{"compound": "4H-Ge", "space_group": "P63/mmc", "system": "-2.4% biaxial strain in the (0001) plane", "method": "PET-OMat-S (machine-learned potential)", "volume [Å³ per atom]": 23, "lab value": "unstrained Ge (Fd-3m): volume 22.64 Å³/atom (298 K, diffraction)"}
{"compound": "In6CS", "space_group": "P-6m2", "method": "SCAN", "density of states within about 0.2 eV of the Fermi level [states/eV per atom]": 0.538}
{"compound": "BiIn2GaO6", "space_group": "R3", "method": "DFT-PBE", "elastic Debye temperature [K]": 363.6}
{"compound": "CoRu2Ni", "space_group": "Cm", "method": "DFT-PBE", "net magnetic moment [μB per atom]": 0.3}
{"compound": "Si3C2Ge", "space_group": "I-4m2", "method": "DFT-PBEsol", "lattice constant a [Å]": 3.253, "lattice constant c [Å]": 14.84, "density [g/cm³]": 3.826, "mean distance to the nearest neighbour [Å]": 1.986, "shortest distance from Si to its first shell of neighbours [Å]": 1.916, "longest distance from Si to its first shell of neighbours [Å]": 1.931}
{"compound": "RbAuSe", "space_group": "Cmcm", "system": "(100) plane strained biaxially by +0.8%", "method": "DFT-PBEsol", "lowest optical phonon at the zone centre (negative if imaginary) [cm⁻¹]": 10.23, "mean electronic relative permittivity": 4.803, "long-wavelength refractive index (mean over directions)": 2.192}
{"compound": "CdCl2", "space_group": "P-3m1", "method": "PBE0@PBE", "calculated band gap [eV]": 5.6, "lab value": "CdCl2 (phase not stated): band gap 6.7 eV (35 K, approximate, onset of interband transition above exciton peak, reflectance)"}
{"compound": "cubic perovskite CaMoO3", "space_group": "Pm-3m", "method": "vdW-DF", "volume [Å³ per atom]": 13, "lab value": "CaMoO3 (Pnma): volume 11.84 Å³/atom (diffraction)"}
{"compound": "PtSSe", "system": "sheet", "method": "DFT-r2SCAN", "remark": "doubtful", "work function [eV]": 4.8}
{"compound": "niobium mononitride", "space_group": "Fm-3m", "method": "DFT-PBEsol", "density of states within about 0.4 eV of the Fermi level [states/eV per atom]": 0.453, "shear modulus (Hill average) [GPa]": 142.8, "Young's modulus (Hill average) [GPa]": 375.2, "Poisson's ratio (Hill average)": 0.314, "longitudinal speed of sound in a polycrystal [km/s]": 7.887, "transverse speed of sound in a polycrystal [km/s]": 4.111, "lab value": "shear modulus 165 GPa (Voigt average of elastic constants measured by neutron scattering), Young's modulus 400 GPa (sound velocity), Poisson's ratio 0.26 (sound velocity); NbN (hexagonal epsilon-NbN, P63/mmc): longitudinal speed of sound 8.77 km/s (ceramic, 300 K, ultrasonic interferometry), transverse speed of sound 4.91 km/s (ceramic, 300 K, ultrasonic interferometry)"}
{"compound": "SbGaSe2Te", "space_group": "C2/m", "method": "r2SCAN+D3(BJ)", "shortest distance from Se to its first shell of neighbours [Å]": 2.561, "longest distance from Se to its first shell of neighbours [Å]": 2.784}
{"compound": "silver tantalate", "space_group": "R-3c", "system": "+1.5% strain along [0001], no Poisson relaxation", "method": "DFT-PBEsol", "mean electron effective mass [electron masses]": 0.45}
{"compound": "LiScCoH5", "space_group": "P4/nmm", "system": "-1.5% biaxial strain in the (001) plane", "method": "DFT-PBE", "energy relative to the unstrained cell [meV/atom]": 1.963, "mean in-plane stress, positive in tension [GPa]": -2.265}
{"compound": "ZrPtNiSi2", "space_group": "I-4m2", "method": "DFT-PBE", "elastic constant C33 [GPa]": 293.5, "elastic constant C44 [GPa]": 74.62, "Drude plasma energy (mean over directions) [eV]": 4.747, "Drude plasma energy (in the basal plane) [eV]": 4.081, "Drude plasma energy (along c) [eV]": 5.856, "resistivity times mean free path, ρλ (mean over directions) [10⁻¹⁶ Ω m²]": 10.54}
{"compound": "Sr2ZrSnO6", "space_group": "P4/mmm", "system": "on the lattice of Sr2RuSnO6", "method": "DFT (LDA)", "mean distance to the nearest neighbour [Å]": 2.122, "mean distance from the Zr site to its 6 nearest neighbours [Å]": 1.985}
{"compound": "InGa2As3", "space_group": "I-4m2", "system": "(001) plane strained biaxially by +1.6%", "method": "DFT-PBEsol", "lattice constant a [Å]": 4.164, "lattice constant c [Å]": 17.20, "density [g/cm³]": 5.334, "mean distance to the nearest neighbour [Å]": 2.506, "shortest distance from As to its first shell of neighbours [Å]": 2.482, "longest distance from As to its first shell of neighbours [Å]": 2.616}
{"compound": "GaAl5N6", "space_group": "P-6m2", "method": "DFT (LDA)", "mean electron effective mass [electron masses]": 0.37}
{"compound": "Sn5C3Ge2", "space_group": "P3m1", "method": "PET-MAD-S 1.6 (machine-learned potential)", "volume [Å³ per atom]": 21}
{"compound": "SrCd3F8", "space_group": "Pm-3m", "system": "under 8 GPa", "method": "DFT-PBE", "volume [Å³ per atom]": 13}
{"compound": "AlGa2P2As", "space_group": "Imm2", "method": "DFT-PBE", "density [g/cm³]": 3.861, "mean distance to the nearest neighbour [Å]": 2.397, "lattice constant a [Å]": 3.947, "lattice constant b [Å]": 11.84, "lattice constant c [Å]": 5.582, "mean distance from the Al site to its 4 nearest neighbours [Å]": 2.420}
{"compound": "Ti3SiO8", "space_group": "Cmmm", "method": "DFT-PBE", "volume [Å³ per atom]": 10}
{"compound": "quartz (silicon dioxide)", "space_group": "P3221", "method": "SevenNet-0+D3(BJ) (machine-learned potential)", "formation energy [eV per atom]": -2.9, "lab value": "formation enthalpy -910.9 kJ/mol (298 K, Kubaschewski thermochemical tables)"}
{"compound": "W2SSe3", "system": "sheet, uniaxially strained in-plane by +3%, normal to a shortest lattice vector, remaining dimensions unchanged", "method": "DFT-PBEsol", "mean electron effective mass [electron masses]": 0.29}
{"compound": "Bi2Al2As3Br3", "system": "sheet", "method": "optB86b-vdW", "remark": "doubtful", "ionization potential [eV]": 5.3}
{"compound": "NbOS", "system": "sheet", "method": "PW91", "density of states within about 0.2 eV of the Fermi level [states/eV per atom]": 1.211}
{"compound": "Pd2CoNiGe2", "space_group": "P-6m2", "system": "in the Pd2PtNiGe2 lattice", "method": "DFT (LDA)", "density of states within about 0.2 eV of the Fermi level [states/eV per atom]": 0.665}
{"compound": "lanthanum yttrium oxide", "space_group": "P-3m1", "method": "DFT-PBE", "hole mass (harmonic mean over directions) [m_e]": 8.163}
{"compound": "CdCoC2S6", "space_group": "R-3", "method": "PET-OMat-S (machine-learned potential)", "shear modulus (Hill average) [GPa]": 22.85, "Young's modulus (Hill average) [GPa]": 60.47, "elastic constant C11 [GPa]": 124.1, "elastic constant C12 [GPa]": 41.28, "elastic constant C13 [GPa]": 36.30, "elastic constant C33 [GPa]": 64.52}
{"compound": "Ta2NbN3", "space_group": "Imm2", "system": "ε_[010] = -0.75%, uniaxial", "method": "DFT-PBE", "calculated band gap [eV]": 0.0}
{"compound": "LaAlNb2O8", "space_group": "C2", "method": "DFT (LDA)", "formation energy [eV per atom]": -3.2}
{"compound": "AgCuAl2", "space_group": "P4mm", "method": "rev-vdW-DF2", "calculated band gap [eV]": 0.0}
{"compound": "W2ZrC3", "space_group": "P-3m1", "method": "LAK", "remark": "doubtful: it includes the strain energy of another functional's geometry", "formation energy [eV per atom]": -0.1}